DFT results

AuTaS2 (P-6m2); r2SCAN; volume: 19 Å3/atom
Co2MnSi (Imm2); r2SCAN; calculated E_gap: 0.0 eV [lab value: Co2MnSi (full-Heusler, Fm-3m): band gap 0 eV (metallic, no gap)]
pyrite-type zinc diselenide (Pa-3); r2SCAN; ρ_calc: 5.91 g/cm^3; energy above the convex hull of competing phases: 135 meV/atom; atomization energy per atom: 2.61 eV/atom
Pd4TlAs3 (Imm2); r2SCAN; ρ_calc: 9.73 g/cm^3; energy above the convex hull of competing phases: 25 meV/atom; atomization energy per atom: 3.71 eV/atom; DOS at the Fermi level: 0.37 per eV per atom
Ta2AlC MAX phase (P63/mmc); r2SCAN; modulus of rigidity: 129 GPa; Young modulus: 321 GPa [lab value: shear modulus 121 GPa (211 MAX phase), Young's modulus 292 GPa (polycrystal, experiment)]
Mg2Pt3O8 (P63mc); r2SCAN; modulus of rigidity: 61 GPa; Young modulus: 161 GPa
Hf6InN (R-3); r2SCAN; B_0: 131 GPa
orthorhombic lanthanum orthoferrite, start: r²SCAN; DFT (r2SCAN); band gap of the r2SCAN starting point for G0W0: 1.74 eV
Sc2V2C3 (C2/m); r2SCAN; B_0: 171 GPa
ZnGeAsP (I212121); r2SCAN+rVV10; ρ_calc: 4.84 g/cm^3; energy above the convex hull of competing phases: 7 meV/atom; atomization energy per atom: 3.33 eV/atom
Mg2HgZn2Se5 (I-4m2); r2SCAN+rVV10; enthalpy of formation: -0.9 eV/atom
LiMgPtGe (F-43m); r2SCAN; ρ_calc: 8.35 g/cm^3; energy above the convex hull of competing phases: -8 meV/atom; atomization energy per atom: 3.86 eV/atom; DOS at the Fermi level: 0.28 per eV per atom
Sc4Ru7Ge6 (Im-3m); r2SCAN; modulus of rigidity: 85 GPa; Young modulus: 218 GPa
RuGe2 (C2/m), (20-1) facet; r2SCAN; surface energy σ: 1.1 J/m²
Na4Al3Si3O12(OCN) (Ccc2); r2SCAN; ρ_calc: 2.27 g/cm^3; energy above the convex hull of competing phases: 10 meV/atom; atomization energy per atom: 5.81 eV/atom
V3GeC (Cmcm), double counting: fixed, bands: r2scan, kelvin: 600; r2SCAN+DMFT at 600 K with a fixed double counting; percentage of magnetic-ion-derived states at the poorer edge of the DMFT gap E_g, reported as 0 if E_g is zero or set by a wide band: 0.00 %